How well do first-principles methods describe LiEu3SiO4Cl3 (Pmna)?

Volume: calculated: r²SCAN 18.49 Å³/atom | expt.: 18.88 Å³/atom (diffraction)